Simulation summary

In experiments on unstrained MnNi2Sb (Fm-3m), the saturation moment per atom is 0.8175 μB (low-temperature magnetization). Within PBEsol, MnNi2Sb (P4/mmm) (on the lattice of MnNi2As) (remark: doubtful: it relaxed to a cell whose proportions differ from the given one's by over 8%) is found to have a net moment of 0.00 μB per atom.
Within WC, NbRu7 (Fm-3m) (remark: doubtful) is found to have a density of states within about 0.2 eV of the Fermi level of 0.949 states/eV per atom.
Within SG4, La5InSe4 (I4/m) is found to have an energy of formation of -1.68 eV per atom.
BiAs7O12 (P1) was studied in r2SCAN+D3(BJ) (remark: doubtful), where its hole mass (harmonic mean over directions) equals 2.736 m_e.
Within r²SCAN, CdY (Pm-3m) is found to have a bulk modulus of 62 GPa.
MgZr2Mo (P4/mmm) (+2.25% uniaxial strain along [001], other dimensions held) was studied in PBEsol, where its density of states within about 0.2 eV of the Fermi level equals 0.989 states/eV per atom, its mean Fermi velocity equals 3.071 10⁵ m/s, its energy relative to the unstrained cell equals 2.524 meV/atom and its uniaxial stress, positive in tension equals 1.735 GPa.
ZrNi2Al5 (I4/mmm) was studied in SG4, where its volume equals 14.4 Å³ per atom.
Sn4PbCdSe6 (C2/m) was studied in MS-B86bl, where its volume equals 27.2 Å³ per atom.
Nb2TiN3 (Immm) (+3% biaxial strain in the (100) plane) was studied in r²SCAN, where its volume equals 10.7 Å³ per atom.
Within rev-vdW-DF2, Mo2SSeTe2 (P3m1) is found to have a volume of 22.1 Å³ per atom.
CoAg2Cu2 (I4/mmm) (-1% biaxial strain in the (001) plane) was studied in EAM (force field), where its volume equals 14.1 Å³ per atom.
Ga5N4Sb (R3m) (-0.5% biaxial strain in the (0001) plane) was studied in vdW-DF-cx, where its density of states within about 0.2 eV of the Fermi level equals 0.135 states/eV per atom.
Within PET-OMAD-S (machine-learned potential), kyanite (Al2SiO5) (-1.6% uniaxial strain along [100]) is found to have an energy relative to the unstrained cell of 2.510 meV/atom and a uniaxial stress, positive in tension of -5.467 GPa.
In the lab, unstrained GaP0.6As0.4 (alloy, F-43m) shows a band gap of 2.1 eV (300 K). ordered GaP0.6As0.4 (C2) (-1% biaxial strain in the (010) plane) was studied in HSE06@PBE, where its theoretical band gap equals 2.00 eV.
Within rMS-RPBEl, SnGa2GeP4 (Fmm2) is found to have a density of states within about 0.2 eV of the Fermi level of 0.244 states/eV per atom.
Within SevenNet-l3i5 (machine-learned potential), Sn3SiC (Cm) is found to have a volume of 23.6 Å³ per atom.
Within MN15-L, La4O3 (I4/mmm) (-1% biaxial strain in the (001) plane) is found to have a theoretical band gap of 0.00 eV.
Pd6AuAg (P4/mmm) (on the lattice of Pd6AuCu) was studied in PET-MAD-S 1.6 (machine-learned potential), where its elastic constant C44 equals 77.93 GPa, its Poisson's ratio (Hill average) equals 0.377, its longitudinal speed of sound in a polycrystal equals 4.399 km/s, its transverse speed of sound in a polycrystal equals 1.956 km/s and its elastic Debye temperature equals 267.1 K.
Within vdW-DF-cx, Sc2LiCu2 (I4/mmm) (on the lattice of Sc2PtCu2) is found to have a density of states within about 0.2 eV of the Fermi level of 0.610 states/eV per atom.
Within PBEsol, W3Si2 (P4/mbm) (-1% biaxial strain in the (001) plane) (remark: doubtful) is found to have a density of states within about 0.2 eV of the Fermi level of 0.485 states/eV per atom.
Within LDA, ScTi2B6 (P6/mmm) is found to have a theoretical band gap of 0.00 eV.
KO2I (C2/c) was studied in MACE-MPA-0 (machine-learned potential), where its energy of formation equals -1.00 eV per atom.
Cu2TeBr6 (R-3) was studied in PBEsol+D3, where its theoretical band gap equals 1.15 eV.
ZnIn2Se4 (R3m) was studied in LAK (remark: doubtful: it includes the strain energy of another functional's geometry), where its energy of formation equals -0.70 eV per atom.